[DFT (PBEsol)] orthorhombic Fe₃RuGa₁₂ (Amm2) (remark: doubtful: the gap is so narrow that the bands may be inverted): harmonic average of the effective mass of holes over crystal directions = 0.643 m_0
[HSE06 hybrid DFT] rhombohedral LaNi₂Si (R3̄m): atomic volume = 17.3 Å³ per atom; vs observed: volume = 17.63 Å³/atom (293 K, diffraction)